Simulation summary

When PtRhCu6 in P4/mmm, tetragonal is calculated with DFT-PBEsol, the lowest optical phonon at the zone centre (negative if imaginary) is 100.8 cm⁻¹, the resistivity from phonons at 300 K (in the basal plane) is 7.470 μΩ cm, the resistivity from phonons at 300 K (along c) is 6.940 μΩ cm, the electron-phonon coupling constant λ is 0.218 and the electrons' mean free path at 300 K is 13.34 nm.

We ran PET-OMAD-S (machine-learned potential) on ordered AlP0.2Sb0.8 in R3m, rhombohedral and found that its elastic constant C44 is 25.24 GPa, its Poisson's ratio (Hill average) is 0.279, its Vickers hardness (empirical estimate) is 4.278 GPa, its longitudinal speed of sound in a polycrystal is 4.819 km/s, its transverse speed of sound in a polycrystal is 2.668 km/s and its elastic Debye temperature is 294.1 K.

When wolframite-type NiWO4 is calculated with DFT (r2SCAN) (remark: not the ground state), the volume is 10.6 Å³ per atom. In the lab, it shows a volume of 10.65 Å³/atom (diffraction).

When Cs3TaSe2Po2 in Fmm2, orthorhombic is calculated with DFT-PBEsol, the volume is 44.7 Å³ per atom.

When ordered Hf0.5Ti0.5Te3 in Pm, monoclinic is calculated with r2SCAN+rVV10, the density of states within about 0.2 eV of the Fermi level is 0.258 states/eV per atom, the shear modulus (Hill average) is 19.91 GPa, the Young's modulus (Hill average) is 49.74 GPa and the Poisson's ratio (Hill average) is 0.249.

We ran hybrid DFT (HSE06) on moganite (SiO2) and found that its volume is 13.5 Å³ per atom. In the lab, it shows a volume of 12.67 Å³/atom (298 K, diffraction).

When ScZr3O in Pm-3m, cubic is calculated with PET-OMAD-S (machine-learned potential), the volume is 18.2 Å³ per atom.

We ran evGW0@r2SCAN on orthorhombic LaScO3 in Pnma, orthorhombic and found that its calculated band gap is 7.17 eV. In the lab, it shows a band gap of 6.0 eV (onset of optical conductivity).

When MgCu2Ga in P4/mmm, tetragonal (+1.2% shear strain between [100] and [001]) is calculated with DFT (LDA), the density of states within about 0.2 eV of the Fermi level is 0.276 states/eV per atom and the mean Fermi velocity is 10.72 10⁵ m/s.

We ran DFT-PBEsol on Ti2AuC in R-3m and found that its density of states within about 0.2 eV of the Fermi level is 0.841 states/eV per atom, its mean Fermi velocity is 2.453 10⁵ m/s, its shear modulus (Hill average) is 65.71 GPa, its Young's modulus (Hill average) is 175.3 GPa, its elastic constant C11 is 280.8 GPa and its elastic constant C12 is 119.8 GPa.

When MgCd2S2Se in Imm2, orthorhombic (at 2 GPa) is calculated with DFT (r2SCAN) (remark: without LO-TO splitting), the top optical phonon is 353 cm⁻¹.

When Ta3ZrTi2N6 in P4/mmm is calculated with PET-OMat-S (machine-learned potential), the volume is 10.7 Å³ per atom.

We ran PET-OMAD-S (machine-learned potential) on MgHfGa2 in P4/mmm, tetragonal and found that its shear modulus (Hill average) is 51.04 GPa, its Young's modulus (Hill average) is 126.3 GPa, its elastic constant C11 is 130.6 GPa, its elastic constant C12 is 39.02 GPa, its elastic constant C13 is 58.32 GPa and its elastic constant C33 is 159.6 GPa.

We ran DFT-PBEsol on Cd7S2Se3Te2 in R3m, rhombohedral and found that its lowest optical phonon at the zone centre (negative if imaginary) is 17.48 cm⁻¹, its mean lattice thermal conductivity at 300 K is 3.545 W/(m K), its lattice thermal conductivity across the c axis at 300 K is 3.743 W/(m K), its lattice thermal conductivity along the c axis at 300 K is 3.147 W/(m K) and its mean lattice thermal conductivity at 300 K with a single isotope of each element is 3.598 W/(m K).

When Cr2MoFe6Si3 in Immm, orthorhombic is calculated with DFT (r2SCAN), the volume is 11.2 Å³ per atom.

We ran CHGNet 0.3.0 (machine-learned potential) on ZnPd2Cu in Fm-3m, cubic (-0.8% biaxial strain in the (110) plane) and found that its volume is 14.0 Å³ per atom.